Computed values

## rhombohedral V2WB6 (space group R-3m)
HISS results
density of states within about 0.2 eV of the Fermi energy: 0.256 states/eV per atom

## rhombohedral HgMn4S2Te3 (space group R3m), with the lattice vectors of HgZn4S2Te3
r²SCAN+rVV10 results
density of states within about 0.2 eV of the Fermi energy: 0.201 states/eV per atom
spin polarisation in the vicinity of the Fermi level: -67.49 %
maximum atom-resolved spin moment: 4.481 μ_B

## cubic NiIn2 (space group Fm-3m)
r²SCAN results
density of states within about 0.2 eV of the Fermi energy: 0.428 states/eV per atom
mean magnitude of the group velocity on the Fermi surface: 10.07 10⁵ m/s

## cubic HfTaV4 (space group F-43m)
r²SCAN results
density of states within about 0.2 eV of the Fermi energy: 1.941 states/eV per atom

## cubic Mn3Al (space group Fm-3m)
r²SCAN+rVV10 results
remark: not the ground state
density of states within about 0.2 eV of the Fermi energy: 0.829 states/eV per atom
mean magnitude of the group velocity on the Fermi surface: 3.761 10⁵ m/s
spin polarisation in the vicinity of the Fermi level: -53.36 %
maximum atom-resolved spin moment: 3.843 μ_B

## Heusler MnFe2Ge
WC results
density of states within about 0.2 eV of the Fermi energy: 1.012 states/eV per atom
mean magnitude of the group velocity on the Fermi surface: 1.394 10⁵ m/s
spin polarisation in the vicinity of the Fermi level: 94.35 %
maximum atom-resolved spin moment: 2.430 μ_B

## VFe2ZnN (space group P4/mmm)
r²SCAN+SOC results
remark: not the ground state
density of states within about 0.2 eV of the Fermi energy: 0.612 states/eV per atom
maximum atom-resolved spin moment: 2.578 μ_B
maximum absolute m_orb over all atomic sites: 0.048 μ_B

## Y2ZrN3 (space group P-3m1), at 8 GPa
PBEsol+SOC results
density of states within about 0.2 eV of the Fermi energy: 0.186 states/eV per atom

## CaRh3SnGe (space group P-6m2)
N12-SX results
remark: doubtful
density of states within about 0.2 eV of the Fermi energy: 0.331 states/eV per atom

## SrMgHfPt2 (space group I-4m2)
HSE results
density of states within about 0.2 eV of the Fermi energy: 0.513 states/eV per atom
VRH shear modulus G: 29.73 GPa
E_Hill: 80.08 GPa
elastic stiffness coefficient c11: 122.5 GPa
elastic stiffness coefficient c12: 64.90 GPa
elastic stiffness coefficient c13: 67.96 GPa

## trigonal Hf2MoSiC4 (space group P3m1), under uniaxial strain of +1.5% in the [1-100] direction
r²SCAN-L results
density of states within about 0.2 eV of the Fermi energy: 0.299 states/eV per atom
E_strained − E_unstrained: 1.696 meV atom⁻¹
σ (uniaxial, tension positive): 2.765 GPa

## tetragonal Ti5Ni3 (space group P4/mmm)
HISS results
density of states within about 0.2 eV of the Fermi energy: 0.524 states/eV per atom

## orthorhombic Si2Ge3C (space group Imm2), (001) biaxial strain, ε = -0.5%
GFN1-xTB (tight binding) results
density of states within about 0.2 eV of the Fermi energy: 0.030 states/eV per atom
E_strained − E_unstrained: 0.454 meV atom⁻¹
mean in-plane stress σ_∥ (positive = tensile): -0.688 GPa

## orthorhombic SnTe (space group Pnma), biaxially strained by -3% in the (100) plane, cell otherwise fixed
r²SCAN results
density of states within about 0.2 eV of the Fermi energy: 0.053 states/eV per atom

## Ti2VC3 (space group P-3m1)
mBEEF results
density of states within about 0.2 eV of the Fermi energy: 0.325 states/eV per atom

## Mn2AlB2 MAB phase, under uniaxial strain of +2% in the [100] direction
r²SCAN+rVV10 results
density of states within about 0.2 eV of the Fermi energy: 0.321 states/eV per atom
spin polarisation in the vicinity of the Fermi level: 53.46 %
maximum atom-resolved spin moment: 0.521 μ_B
E_strained − E_unstrained: 3.891 meV atom⁻¹
σ (uniaxial, tension positive): 7.341 GPa
measured: unstrained Mn2AlB2 (Cmmm): ordered moment 0.71 μB (for Mn, 1.6 K, neutron powder diffraction)

## Pb2TiNbO6 (space group P4/mmm), -1% biaxial strain in the (001) plane
SCAN+rVV10 results
density of states within about 0.2 eV of the Fermi energy: 0.245 states/eV per atom
E_strained − E_unstrained: 3.379 meV atom⁻¹
mean in-plane stress σ_∥ (positive = tensile): -4.035 GPa

## orthorhombic YPd (space group Cmcm), ε = +2.4% along [010], all other strain components zero
r²SCAN results
density of states within about 0.2 eV of the Fermi energy: 0.675 states/eV per atom
mean magnitude of the group velocity on the Fermi surface: 4.863 10⁵ m/s
E_strained − E_unstrained: 5.280 meV atom⁻¹
σ (uniaxial, tension positive): 2.924 GPa

## tetragonal VCo3Al2 (space group P4/mmm), with the lattice vectors of ZrCo3Al2
r²SCAN+rVV10 results
density of states within about 0.2 eV of the Fermi energy: 0.567 states/eV per atom
spin polarisation in the vicinity of the Fermi level: 61.61 %
maximum atom-resolved spin moment: 1.239 μ_B

## cubic ZnPd2Cu (space group Fm-3m)
AM05 results
density of states within about 0.2 eV of the Fermi energy: 0.171 states/eV per atom
mean magnitude of the group velocity on the Fermi surface: 9.681 10⁵ m/s

## orthorhombic V3Ag (space group Cmmm)
r²SCAN results
density of states within about 0.2 eV of the Fermi energy: 1.031 states/eV per atom
mean magnitude of the group velocity on the Fermi surface: 2.902 10⁵ m/s
orientationally averaged unscreened plasma frequency: 4.922 eV
directionally averaged resistivity–mean free path product: 7.876 10⁻¹⁶ Ω m²

## tetragonal Ni2ScGe2 (space group I4/mmm)
HSE12s+SOC results
density of states within about 0.2 eV of the Fermi energy: 0.417 states/eV per atom

## tetragonal RhCu2 (space group I4/mmm)
r²SCAN+rVV10 results
density of states within about 0.2 eV of the Fermi energy: 1.025 states/eV per atom
mean magnitude of the group velocity on the Fermi surface: 3.286 10⁵ m/s

## tetragonal ZrIr2Zn (space group P4/mmm), (110) biaxial strain, ε = -0.75%
DFT-LDA results
density of states within about 0.2 eV of the Fermi energy: 0.213 states/eV per atom
mean magnitude of the group velocity on the Fermi surface: 5.832 10⁵ m/s
E_strained − E_unstrained: 2.711 meV atom⁻¹
mean in-plane stress σ_∥ (positive = tensile): -3.412 GPa

## orthorhombic Hf2ZrTiN2 (space group Amm2)
r²SCAN results
density of states within about 0.2 eV of the Fermi energy: 0.411 states/eV per atom
orientationally averaged unscreened plasma frequency: 3.823 eV
directionally averaged resistivity–mean free path product: 15.43 10⁻¹⁶ Ω m²

## CaMgGa2Al (space group I-4m2)
r²SCAN results
density of states within about 0.2 eV of the Fermi energy: 0.216 states/eV per atom
orientationally averaged unscreened plasma frequency: 4.644 eV
ab-plane unscreened plasma frequency: 5.147 eV
c-axis unscreened plasma energy: 3.422 eV
directionally averaged resistivity–mean free path product: 20.89 10⁻¹⁶ Ω m²
resistivity–mean free path product in the basal plane: 17.21 10⁻¹⁶ Ω m²

## trigonal Hg2B (space group P-3m1)
DFT-LDA results
density of states within about 0.2 eV of the Fermi energy: 0.356 states/eV per atom

## hexagonal CeSH (space group P63/mmc), with the lattice vectors of CeSeH
MGGAC results
density of states within about 0.2 eV of the Fermi energy: 1.857 states/eV per atom
spin polarisation in the vicinity of the Fermi level: 100 %
maximum atom-resolved spin moment: 1.008 μ_B

## orthorhombic TaRuZnNi (space group Pmmm)
BEEF-vdW results
density of states within about 0.2 eV of the Fermi energy: 0.739 states/eV per atom
mean magnitude of the group velocity on the Fermi surface: 2.878 10⁵ m/s

## orthorhombic Ba4ZnCd (space group Cmmm)
GGA-PBEsol results
density of states within about 0.2 eV of the Fermi energy: 1.067 states/eV per atom
VRH shear modulus G: 10.53 GPa
E_Hill: 25.85 GPa
Poisson's ratio (Voigt–Reuss–Hill average): 0.228
aggregate compressional wave velocity V_P: 2.498 km/s
aggregate shear-wave velocity V_S: 1.484 km/s

## cubic Pd7Ir (space group Fm-3m)
TM results
density of states within about 0.2 eV of the Fermi energy: 1.706 states/eV per atom

## tetragonal NiCo2Al3 (space group P4/mmm)
AM05 results
density of states within about 0.2 eV of the Fermi energy: 0.618 states/eV per atom